Simulation summary

According to r2SCAN+U, triclinic copper metavanadate [P-1] (remark: the magnetic order is undecided) has a largest atomic moment of 0.65 μB, a magnetisation of 0.00 T and a lead of parallel spins over the best other order of 0.0 meV per magnetic atom. Experiment gives it an ordered moment of 0.72 μB (for Cu, assuming one of two possible magnetic structures, extrapolated to 0 K, by neutron diffraction, on a powder). According to r2SCAN+rVV10, tetragonal Na2Zn11S12 [P-4m2] (face: (1 1 12)) has a mean surface energy of the equilibrium shape of 0.58 J/m², a share of the equilibrium shape on its main form of face of 37 %, a flatness of the equilibrium shape of 1.74, an elongation of the equilibrium shape of 1, a sphericity of the equilibrium shape of 0.87 and a formation energy of a 5 nm particle of -0.905 eV per atom. At the r2SCAN+rVV10 level, the monoclinic Li2(NH3)Te (001) surface [P21/c] shows a semilocal electron affinity of -0.45 eV and a semilocal ionisation energy of 2.55 eV. At the r2SCAN+rVV10 level, the tetragonal CeZnAsN (102) surface [P4/nmm] shows a surface energy of 0.9 J/m2. According to hybrid DFT (HSE06), monoclinic titanium pyroarsenate [P21/c] has a volume of 14 Å³/atom. Measurements on it find a volume of 13.49 Å³/atom (298 K, diffraction). According to r2SCAN+D4, Bi2Ge3Te6 [C2/m] has a mean surface energy of the equilibrium shape of 0.29 J/m², a share of the equilibrium shape on its main form of face of 33 %, a flatness of the equilibrium shape of 1.47, an elongation of the equilibrium shape of 1.35, a sphericity of the equilibrium shape of 0.86 and a formation energy of a 5 nm particle of -0.021 eV per atom. At the r2SCANh level, Gd2MgZrO6 [P21/c] shows a calculated band gap of 5.9 eV. According to r2SCAN+rVV10, cubic Ti5Ru8Sn3 [Pm-3m] has a calculated least direct gap of 0.46 eV. According to DFT (r2SCAN), monoclinic KAs3O5 [C2/m] has a net magnetic moment of 0.0 μB/atom. According to an independent-particle absorption spectrum (r2SCAN, shifted to G0W0's gap), monoclinic CsGa4O(OH)3F8 [Cm] (gap: G0W0, wavelength: 589, thickness: 500) has a calculated height of the onset of absorption above the band gap of 0.54 eV, a refractive index at 589 nm of 1.46 and a birefringence at 589 nm of 0.016. At the r2SCAN+U level, the trigonal Mg2Ni2Ta2O9 (10-10) surface [P-3c1] shows a surface energy of 1.3 J/m2. At the r2SCAN+D4 level, trigonal CuSb2Te [P-3m1] shows a net magnetic moment of 0.0 μB/atom. At the DFT (r2SCAN) level, monoclinic SrFeIr3In2Ge4 [Cm] shows a density of 9.89 g/cm³, an energy above competing phases of 55 meV/atom and a cohesive energy of 4.79 eV/atom. At the vdW-DF3-opt2 level, tetragonal MgMoS4 [P-42m] shows a density of 2.71 g/cm³ and an energy above competing phases of 375 meV/atom. At the DFT (r2SCAN) level, trigonal Li2Nb7O11 [P-3m1] shows a net magnetic moment of 0.0 μB/atom. According to r2SCAN+rVV10, orthorhombic InAl2SbAs2 [Cmc21] has a volume of 26 Å³/atom. According to DFT (r2SCAN), the hexagonal Ta2InC (10-10) surface [P63/mmc] has a work function of 3.9 eV. At the DFT (r2SCAN) level, trigonal Rb2Mg7Mo12O32 [P-3m1] shows a bulk modulus of 135 GPa. According to scattering in proportion to the density of states in r2SCAN with spin-orbit coupling, 2H-MoTe2 [P63/mmc] (temperature: 300, doping: 20) has a Seebeck coefficient with 10²⁰ electrons per cm³ at 300 K, with scattering in proportion to the density of states of -137 μV/K and a Seebeck coefficient with 10²⁰ holes per cm³ at 300 K, with scattering in proportion to the density of states of 145 μV/K. According to DFT (r2SCAN), monoclinic Ba4Ge3O10 [C2/c] has a density of 5.36 g/cm³, an energy above competing phases of 36 meV/atom and a cohesive energy of 5.39 eV/atom. At the DFT (r2SCAN) level, rhombohedral Ac3AsS3 [R3c] shows a volume of 28 Å³/atom. According to DFT (r2SCAN), the monoclinic BaCuGa (100) surface [C2/m] has a work function of 3.3 eV. According to DFT (r2SCAN), the (110) surface of TaOsB [Pnma] has a work function of 4.4 eV. According to hybrid DFT (HSE06), Cd2(SO4)S [I-42d] has a calculated band gap of 4.1 eV.